crystal & space group & case & method & remark & result & measured \\
\hline
HfSiC2 & P63mc & - & DFT-PBEsol & - & lattice constant a 3.280 Å; lattice constant c 11.11 Å; density 7.398 g/cm³; mean distance to the nearest neighbour 1.964 Å & - \\
C2 N5 Nb7 & Immm & -1% isotropic strain within the (010) plane & DFT-r2SCAN & - & longest distance from N to its first shell of neighbours 2.244 Å; strain normal to the (010) plane 0.510 % & - \\
Hf$_2$InC MAX phase & P6$_3$/mmc & - & DFT-PBEsol & - & volume 17.2 Å³ per atom & - \\
ordered Ba$_{0.25}$Ca$_{0.75}$Se & Imma & - & DFT-PBEsol & - & volume 28.2 Å³ per atom & - \\
Ag1 Ni1 & Pmma & spin-polarized, FM & TM & - & calculated band gap 0.00 eV & - \\
Ba7GaBi2O2 & I4/mmm & - & DFT-r2SCAN & - & energy of formation -1.53 eV per atom & - \\
Ba2 Hg1 Ir1 N1 & P4/mmm & - & MACE-MPA-0 (machine-learned potential) & - & volume 27.8 Å³ per atom & - \\
InAu2Sb & P-1 & - & TM & - & density of states within about 0.4 eV of the Fermi level 0.410 states/eV per atom & - \\
ordered Ta$_{0.5}$Nb$_{0.5}$Pd$_2$ & Cmmm & +1% isotropic strain within the (001) plane & HSEsol & - & calculated band gap 0.00 eV & - \\
ZrPt6Cu & P4/mmm & - & r2SCAN+rVV10 & - & density of states within about 0.2 eV of the Fermi level 0.828 states/eV per atom & - \\
Ga2SSe2 & Cc & - & DFT-r2SCAN & - & transverse speed of sound in a polycrystal 2.302 km/s; elastic Debye temperature 261.7 K & - \\
α-tetrathiafulvalene (C6H4S4) & P21/c & +1.5% biaxial strain in the (001) plane & r2SCAN+D4 & - & volume 14.0 Å³ per atom & unstrained C6H4S4 (P21/c): volume 14.38 Å³/atom (290 K, diffraction) \\
Co2 Fe1 Ge1 & P4/mmm & +0.8% isotropic strain within the (001) plane & MACE-MPA-0 (machine-learned potential) & - & volume 11.8 Å³ per atom & - \\
Mn1 Na1 O2 & P$\bar{1}$ & - & DFT-PBEsol & - & shear modulus (Hill average) 61.02 GPa; Young's modulus (Hill average) 151.2 GPa; largest spin moment on one atom 3.462 μB; Poisson's ratio (Hill average) 0.239; longitudinal speed of sound in a polycrystal 6.452 km/s; transverse speed of sound in a polycrystal 3.781 km/s & ordered moment 2.92 μB (for Mn, neutron powder diffraction) \\
O1 S2 Sc6 Se6 & Imm2 & - & DFT-HSE06 & - & volume 32.1 Å³ per atom & - \\
Mo2 Se2 Te4 W1 & P$\bar{6}$m2 & - & DFT-HSE06 & - & calculated band gap 0.91 eV & - \\
Ga1 In1 O4 Zn1 & R3m & +1.5% isotropic strain within the (10$\bar{1}$0) plane & PBEsol+D3 & - & hole mass (harmonic mean over directions) 1.081 m_e & - \\
orthorhombic PbCl$_2$ & - & - & DFT (LDA) & - & calculated band gap 3.63 eV & band gap 4.86 eV (probably a direct gap, at an unstated temperature, from optical spectra, on microcrystals embedded in NaCl) \\
Cr1 N1 V2 Zn1 & P4/mmm & - & SevenNet-0 (machine-learned potential) & - & bulk modulus 257 GPa & - \\
Br1 La1 Ni1 O6 & P312 & - & CHGNet 0.3.0 (machine-learned potential) & not the ground state & volume 13.0 Å³ per atom & - \\
Ba1 In4 O8 Pb1 & Pm & - & DFT-r2SCAN & - & calculated smallest direct gap 2.611 eV & - \\
InScO3 & R3m & - & DFT-r2SCAN & doubtful & hole mass (harmonic mean over directions) 0.782 m_e & - \\
La3Mg4Y & P4/mmm & - & DFT-PBEsol & - & volume 29.0 Å³ per atom & - \\
C3 Ta1 V1 W2 & R3m & - & PET-OMat-S (machine-learned potential) & - & bulk modulus 286 GPa & - \\